First-principles data

* V2P (space group P-62m): r2SCAN meta-GGA calculated E_gap 0.00 eV
* I (space group Fm-3m): DFT (PBE) calculated E_gap 0.00 eV; vs observed: I (Cmce): band gap = 1.3 eV
* ZrSeS (space group P-3m1, no. 164): HSE06 hybrid DFT calculated E_gap 0.90 eV; vs observed: band gap = 1.46 eV (single crystal, n-type, approximate)
* La2IBr2 (space group C2/m, no. 12): HSE06 hybrid DFT calculated E_gap 0.65 eV
* Tl5Hf2F13 (space group P2/m): DFT (PBE) calculated E_gap 4.20 eV
* LiAlO2 (space group R-3m, no. 166): r2SCAN meta-GGA calculated E_gap 7.18 eV
* t-HfO2: HSE06 hybrid DFT calculated E_gap 6.35 eV; vs observed: HfO2 (phase not stated): band gap = 5.8 eV (approximate value)
* NaBS2O8 (space group P222, no. 16): HSE06 hybrid DFT calculated E_gap 7.96 eV
* YWB2 (space group Pnma, no. 62): DFT (PBE) calculated E_gap 0.00 eV
* HfZrI6 (space group Pmm2, no. 25): r2SCAN+rVV10 calculated E_gap 0.00 eV
* AcCl2F (space group P6_3/mmc, no. 194): rev-vdW-DF2 calculated E_gap 4.63 eV
* Rb2I3Br3 (space group P21/m): G0W0 with spin-orbit coupling calculated E_gap 3.56 eV
* Cs2Hg3Te4 (space group Pbcn, no. 60): HSE06 hybrid DFT calculated E_gap 1.86 eV
* Ag3GeS3 (space group R-3, no. 148): DFT (PBE) calculated E_gap 1.58 eV
* Li5CuSe3 (space group I-4m2, no. 119): r2SCANh calculated E_gap 3.06 eV
* NaTlZn2F6 (space group P4/mmm, no. 123): HSE06 hybrid DFT calculated E_gap 5.25 eV
* Mg2ZrBr6 (space group P21/m): HSE06 hybrid DFT calculated E_gap 0.99 eV
* RbVN2 (space group P4/nmm, no. 129): r2SCAN+rVV10 calculated E_gap 0.00 eV
* Mn3W2Br12 (space group P3): r2SCAN+U+rVV10 calculated E_gap 2.85 eV
* Cs4Sb2I3Cl9 (space group Cm, no. 8): HSEsol calculated E_gap 1.06 eV
* Rb5I4Br (space group P-6m2, no. 187): r2SCAN+rVV10 calculated E_gap 4.35 eV
* CsNaH2Se2 (space group I4/m, no. 87): HSE06 hybrid DFT calculated E_gap 3.85 eV
* Ac3AgHfS7 (space group P6_3, no. 173): HSE06 hybrid DFT calculated E_gap 3.20 eV
* Na2Ga2O(BO3)2 (space group P312, no. 149): r2SCAN meta-GGA calculated E_gap 4.31 eV
* LiMnSiO4 (space group Cmcm, no. 63): r2SCAN+U calculated E_gap 1.04 eV
* LuWN3 (space group Pna21): r2SCAN+rVV10 calculated E_gap 1.67 eV
* TiTaO4 (space group C2/m, no. 12): r2SCANh calculated E_gap 0.00 eV
* Sn3Ge2Br8 (space group P-3m1, no. 164): HSE06 hybrid DFT calculated E_gap 0.43 eV
* CsWCl5 (space group C2/m, no. 12): r2SCAN+rVV10 calculated E_gap 0.62 eV
* Li4Cr2Ti3O11 (space group C2/m, no. 12): r2SCAN meta-GGA calculated E_gap 0.95 eV
* Ag2BrCl (space group P3m1): HSE06 hybrid DFT calculated E_gap 2.56 eV
* Be2H2PO3(H2PO2)2(OH) (space group P1): DFT (PBE) calculated E_gap 5.68 eV